DFT results

When Ni3Si (Pm-3m) is measured, the formation enthalpy is -149 kJ/mol (298 K). With PET-OMat-S (machine-learned potential), we obtain for L12 trinickel silicide a ΔHf of -0.4 eV/atom.
With PET-MAD-S 1.6 (machine-learned potential), we obtain for GaIn2H9 (P-3m1, no. 164) a ΔHf of 0.3 eV/atom.
Calculations on RuRhCo2 (P4/mmm, no. 123) with PBE yield a ΔHf of 0.1 eV/atom.
Calculations on PtNiGeSi (P21/m) with r2SCAN yield a ΔHf of -0.5 eV/atom.
With r2SCAN+D3(BJ), we obtain for a two-dimensional crystal of BiTeCl (bismuth tellurochloride) (P63mc, no. 186) (1-layer slab) (remark: doubtful: it includes the strain energy of another functional's geometry) a ΔHf of -0.6 eV/atom.
With PET-OMat-S (machine-learned potential), we obtain for Ga6AsP3Sb2 (P1) a ΔHf of -0.3 eV/atom.
With PBEsol, we obtain for V2CAs MAX phase a ΔHf of -0.6 eV/atom.
With PBEsol, we obtain for Li9BiSb2 (Immm, no. 71) a ΔHf of -0.6 eV/atom.
Calculations on ordered Ni2Ge0.25Si0.75 (Pm, no. 6) with PET-OMat-S (machine-learned potential) yield a ΔHf of -0.5 eV/atom.
With PET-OMat-S (machine-learned potential), we obtain for HfSeTe (P3m1, no. 156) (remark: doubtful: it includes the strain energy of another functional's geometry) a ΔHf of -1.1 eV/atom.
When Na2CO3 (C2/m) is measured, the formation enthalpy is -1130.7 kJ/mol, or -1.9531 eV/atom (298.15 K). With MACE-MPA-0 (machine-learned potential), we obtain for monoclinic sodium carbonate a ΔHf of -1.9 eV/atom.
With LDA, we obtain for a sheet of TiSnSe4 (C2/m) (1 layer) a ΔHf of -0.7 eV/atom.
Calculations on SnSeS (Imma, no. 74) with PBE+D3(BJ) (remark: doubtful: it includes the strain energy of another functional's geometry) yield a ΔHf of -0.4 eV/atom.
Calculations on Mg3La3TlGa2 (P-6, no. 174) with PBEsol (remark: doubtful: it includes the strain energy of another functional's geometry) yield a ΔHf of -0.5 eV/atom.
Calculations on AgCu3O2 (Cmce, no. 64) with MACE-MPA-0+D3(BJ) (machine-learned potential) yield a ΔHf of -0.3 eV/atom.
Calculations on ordered WS0.25Se1.75 (Cm, no. 8) with LDA (remark: doubtful: it includes the strain energy of another functional's geometry) yield a ΔHf of -0.6 eV/atom.
Calculations on TiSnS4 (P2/m) with vdW-DF yield a ΔHf of -1.0 eV/atom.
Calculations on SnHf3O8 (C2/m, no. 12) with SevenNet-l3i5 (machine-learned potential) yield a ΔHf of -3.0 eV/atom.
With MACE-MPA-0+D3(BJ) (machine-learned potential), we obtain for Ga5AlP2As4 (Pm) a ΔHf of -0.4 eV/atom.
With PBEsol, we obtain for Mg2SnPBr3 (P4/mmm, no. 123) a ΔHf of -0.9 eV/atom.
Calculations on Al4B4N4AsP3 (P-6m2, no. 187) with LDA (remark: doubtful: it includes the strain energy of another functional's geometry) yield a ΔHf of -0.5 eV/atom.
With r2SCAN+SOC, we obtain for NaTh3 (Pm-3m, no. 221) a ΔHf of 0.4 eV/atom.
Calculations on RbCu3S2 (C2/m, no. 12) with PET-MAD-S 1.6 (machine-learned potential) yield a ΔHf of -0.6 eV/atom.
When SnSe2 (P-3m1) is measured, the formation enthalpy is -120 kJ/mol, or -0.43 eV/atom (298 K, thermochemical tables). With r2SCAN+rVV10, we obtain for 1T-tin diselenide (remark: doubtful: it includes the strain energy of another functional's geometry) a ΔHf of -0.4 eV/atom.